Crystal  Symmetry  Case  Method  Remark  Result  lab value
In₂GaAl₂As₅  I4̄m2, No. 119  constrained to the In₂GaAl₂P₅ lattice  r2SCAN+D3(BJ)-ATM  -  ε∞ (isotropic average) 9.454; long-wavelength index of refraction (isotropic average) 3.075  -
silver sulphide  Cmcm, No. 63  -  DFT-HSE06  doubtful: it relaxed to a cell whose proportions differ from the given one's by over 8%  average volume per atom 22.5 A^3/atom  Ag2S (P21/c): volume = 18.90 Å³/atom (diffraction)
MgCd5S4Te2  Cm  -  DD-RSH-CAM  -  calculated electronic band gap 2.08 eV  -
K₂LiIrCl₆  I4/m, No. 87  constrained to the Rb₂LiIrCl₆ lattice  DFT-r2SCAN  without LO-TO splitting  highest phonon wavenumber at q = 0 (without LO–TO splitting) 325 1/cm  -